crystal, space group, method, remark, result, expt.
Rb2AuBr, R-3m, GGA-PBEsol, doubtful, hole effective mass m_h* harmonically averaged over directions 3.229 m0, -
Pd5 Sc1 Si1, P4/mmm, HSE, -, computed bandgap 0.00 eV, -
La2 O1 S2, Ibam, r2SCAN+D3(BJ)-ATM, -, hole effective mass m_h* harmonically averaged over directions 0.632 m0, -
Ga1 In1 Se1 Y2, Cm, DFT-LDA, -, density of states N(E) averaged over approximately E_F ± 0.4 eV 0.246 states/eV per atom, -
Nb1 O7 Sc2 V1, Cm, HISS, -, volume per atom 13.4 A^3/atom, -
Ge1 Mg3 Rh3, R-3m, HSE, -, formation enthalpy -0.73 eV/atom, -
As1 Bi2 Nb2 Ta1, Imm2, GGA-PBEsol, without LO-TO splitting, maximum zone-center phonon frequency (no LO-TO splitting) 241 1/cm, -
Co1 Nb1 Si2, P4/nmm, r²SCAN, -, formation enthalpy -0.50 eV/atom, -
Cu2 Zn1 Zr1, Fm-3m, mBEEF, -, formation enthalpy -0.28 eV/atom, -
titanium orthosilicate (TiSiO₄), Pmc2₁, mTASK, -, hole effective mass m_h* harmonically averaged over directions 3.289 m0, -
Al1 As2 B2 P1, Imm2, GGA-PBEsol, without LO-TO splitting, maximum zone-center phonon frequency (no LO-TO splitting) 709 1/cm, -
Cl1 Cu1 O2 Sr2, R-3m, GGA-PBEsol, -, volume per atom 20.7 A^3/atom, Cl1 Cu1 O2 Sr2 (P3121): volume 21.34 Å³/atom (diffraction)